Computed values

When intermetallic CePdZn [P-62m, #189] is calculated with r2SCAN meta-GGA, the mean Ce Bader volume is 21.3 Å³, the mean Pd Bader volume is 23.6 Å³ and the mean Zn Bader volume is 18.0 Å³.

We ran r2SCAN meta-GGA on intermetallic WNiRh₂ [Pmmn, #59] and found that its spectral reflectance R(λ) at 450 nm is 64 %, its spectral reflectance R(λ) at 550 nm is 60 %, its spectral reflectance R(λ) at 633 nm is 61 % and its spectral reflectance R(λ) at 650 nm is 60 %.

When Cu₂ZrSe₂S [C2/m, #12] is calculated with HSE06 hybrid DFT, the calculated direct band gap is 1.44 eV and the calculated E_g (with SOC) is 1.16 eV.

When intermetallic Fe₂NiAl [P4/mmm, #123] is calculated with r2SCAN meta-GGA, the cell volume per atom is 12 Å³/atom.

We ran r2SCAN meta-GGA on intermetallic ScMgPt₄Ga₂ [P4/mmm, #123] and found that its cell volume per atom is 16 Å³/atom.

When intermetallic MnPd₁₂Cu₃ [P4/mmm, #123] is calculated with r2SCAN meta-GGA, the 3d orbital population per Mn atom (occupied states) is 5.4, the normalized first moment of the occupied Mn 3d projected density of states about E_F is -2.91 eV, the 4d orbital population per Pd atom (occupied states) is 9.3, the normalized first moment of the occupied Pd 4d projected density of states about E_F is -2.68 eV, the 3d orbital population per Cu atom (occupied states) is 9.8 and the normalized first moment of the occupied Cu 3d projected density of states about E_F is -2.06 eV.

We ran r2SCAN meta-GGA on double perovskite NaPr₂IrO₆ and found that its electron effective mass for density of states calculations is 6.7 m0, its effective density of states at the conduction band edge at 300 K is 4.3e+20 per cm³, its spacing of the two lowest conduction bands in the spin channel of the CBM is 0.00 eV, its effective mass of a hole (m*_h) is 12 m0, its hole DOS effective mass is 8.3 m0 and its effective density of states at the valence band edge at 300 K is 6e+20 per cm³.

When intermetallic MoMnRh₂ [I4/mmm, #139] is calculated with r2SCAN meta-GGA, the interband imaginary permittivity ε″ at 3 eV is 32 and the interband imaginary permittivity ε″ at 5 eV is 8.7.

When the tantalum tungsten molybdenum boride TaW₂MoB₄ [Pmm2, #25] is calculated with r2SCAN meta-GGA, the calculated E_gap is 0.0 eV.

When Tl₂Cr₂TeSe₆ [C2/m, #12] is calculated with r2SCAN+rVV10, the effective density of states at the valence band edge at 300 K is 7.6e+18 per cm³, the E(VB) − E(VB−1) in the spin channel of the valence-band maximum is 1.04 eV and the absolute energy difference between the majority- and minority-spin VBMs is 0.45 eV.

When Na2CrO4·4H2O [P21/c] is calculated with HSE06 hybrid DFT, the calculated direct band gap is 4.75 eV and the calculated E_g (with SOC) is 4.73 eV.

When Rb₃Nd(BO₃)₂ [P-3m1, #164] is calculated with r2SCAN shifted to the HSE06 gap, the ordinary refractive index at 589 nm is 1.68 and the c-axis refractive index at 589 nm is 1.64.

We ran r2SCAN+rVV10 on C₁₃H₁₄ClN₃O₃ [P-1, #2] and found that its ΔE_hull is 218 meV per atom, its cohesion energy is 4.88 eV atom⁻¹ and its density is 1.49 g/cm³.

We ran r2SCAN shifted to the HSE06 gap on Lu₂Ti₂O₅Se₂ [I4/mmm, #139] and found that its ordinary refractive index at 589 nm is 2.70 and its c-axis refractive index at 589 nm is 3.07.

When KCu(SO₄)₂ [C2/m, #12] is calculated with r2SCAN meta-GGA, the calculated direct band gap is 0.99 eV.

We ran r2SCAN meta-GGA on the yttrium nickel germanide Y₃Ni₂Ge₄ [C2/m, #12] and found that its electronic density of states at the Fermi level N(E_F) is 0.38 per eV per atom.

We ran r2SCAN+rVV10 on the barium palladium silver antimonide Ba₂Pd₃AgSb₄ [P-4m2, #115] and found that its width of the energy range where the principal components of Re ε differ in sign is 0.00 eV and its average interband contribution to Im(ε) in the 800–2500 nm range is 27.

We ran r2SCAN+rVV10 on C18H30O2 [P-1] and found that its CBM effective mass is 2.90 m0.

When Sm2GeB2O8 [Pbcn] is calculated with r2SCAN meta-GGA, the 2p orbital population per B atom (occupied states) is 1.0, the centroid of the occupied B 2p PDOS (E_VBM = 0) is -5.01 eV, the 2p orbital population per O atom (occupied states) is 4.9 and the centroid of the occupied O 2p PDOS (E_VBM = 0) is -2.39 eV.

When the lanthanum germanide La₅Ge₃ [P6₃/mcm, #193] is calculated with r2SCAN meta-GGA, the La 5d projected DOS at the Fermi level (states/eV per La atom) is 0.82, the La 4f projected DOS at the Fermi level (states/eV per La atom) is 0.071, the Ge 4s projected DOS at the Fermi level (states/eV per Ge atom) is 0.009 and the Ge 4p projected DOS at the Fermi level (states/eV per Ge atom) is 0.16.

When intermetallic BaCa₂RhIn [P4/mmm, #123] is calculated with r2SCAN meta-GGA, the 5p orbital population per Ba atom (occupied states) is 6.0, the normalized first moment of the occupied Ba 5p projected density of states about E_F is -14.60 eV, the 4d orbital population per Rh atom (occupied states) is 8.9, the normalized first moment of the occupied Rh 4d projected density of states about E_F is -2.11 eV, the 5s orbital population per In atom (occupied states) is 1.5 and the normalized first moment of the occupied In 5s projected density of states about E_F is -5.34 eV.

When the 121Sb nuclear gamma resonance (NGR) spectrum of zirconium bismuth antimonide Zr₆Bi₂Sb [P-62m, #189] is calculated with r2SCAN meta-GGA, the δ_IS (Sb, rel. to InSb) is 2.38 mm/s, the Mössbauer quadrupole coupling of antimony is 3.73 mm/s, the electric field gradient (EFG) V_zz at antimony nuclei is -8.51 ×10²¹ V/m² and the EFG asymmetry (Sb) is 0.00.

When the zirconium titanium oxide ZrTiO₄ [I4₁md, #109] is calculated with r2SCAN meta-GGA, the modulus of rigidity is 100 GPa, the Young's modulus E is 262 GPa, the Poisson's coefficient ν is 0.30, the density is 4.84 g/cm³, the hydrostatic bulk modulus is 218 GPa and the universal anisotropy is 2.0. In the lab, ZrTiO4 (alloy, Pbcn) shows a Young's modulus of 161 GPa (impulse excitation on ceramics of several porosities). In the lab, ZrTiO4 (columbite-type (alpha-PbO2), disordered cations, Pbcn) shows a bulk modulus of 144 GPa (ceramic, 300 K, high-pressure x-ray diffraction). In the lab, ZrTiO4 (orthorhombic, Pbcn) shows a density of 5.06 g/cm³.

We ran r2SCAN meta-GGA on TaMo [P4/nmm] and found that its spectral reflectance R(λ) at 450 nm is 56 %, its spectral reflectance R(λ) at 550 nm is 57 %, its spectral reflectance R(λ) at 633 nm is 58 % and its spectral reflectance R(λ) at 650 nm is 58 %.

When intermetallic Pt₂ZrAl [Pnma, #62] is calculated with r2SCAN meta-GGA, the average interband contribution to Im(ε) in the 800–2500 nm range is 30.

When the nickel zirconium germanide Ni₂ZrGe [Cmcm, #63] is calculated with r2SCAN meta-GGA, the bulk resistivity times mean free path along the axis where the product is largest is 21.8 ×10⁻¹⁶ Ω m².

We ran r2SCAN+rVV10 shifted to the HSE06 gap on MgAtBr [C2/m, #12] and found that its energy at which direct absorption first reaches 1 per micrometre is 3.72 eV, its calculated offset of the absorption onset above the band gap is 0.22 eV, its energy at which direct absorption first reaches 10 per micrometre is 4.70 eV, its 589 nm absorption coefficient due to k-conserving transitions is 0.00 per μm and its η_max of an ideal 0.5 μm thick solar cell (direct transitions only) is 0.6 %.

We ran r2SCAN+rVV10 on Tl₂SiS₃ [C2/m, #12] and found that its electron mass 4° off the c-axis is 0.48 m0, its electron mass in a direction 4° away from the perpendicular to the b–c plane is 0.53 m0 and its b-axis electron effective mass is 0.69 m0.

When LaHTe [P-6m2, #187] is calculated with r2SCAN meta-GGA, the La–H nearest-neighbor distance is 2.45 angstrom and the La–Te nearest-neighbor distance is 3.31 angstrom.

When the vanadium tungsten germanide V₆W₅Ge [Immm, #71] is calculated with r2SCAN meta-GGA, the interband imaginary permittivity ε″ at 3 eV is 24 and the interband imaginary permittivity ε″ at 5 eV is 19.

We ran r2SCAN meta-GGA on Y2Ni3 [Immm] and found that its NN Ni–Ni separation is 2.44 angstrom and its Y–Ni nearest-neighbor distance is 2.80 angstrom.

We ran r2SCAN+U on Na5Mo2F13 [C2/m] and found that its mean Na Bader volume is 8.2 Å³, its mean Mo Bader volume is 10.5 Å³ and its mean F Bader volume is 14.6 Å³.